At the r2SCAN meta-GGA level, SrAs (No. 189) shows a formation energy of -1.29 eV per atom. As measured, GaSe (P-6m2) has a formation enthalpy of -159 kJ/mol (298 K). At the vdW-DF-cx level, 2H epsilon-gallium selenide shows a formation energy of -0.55 eV per atom.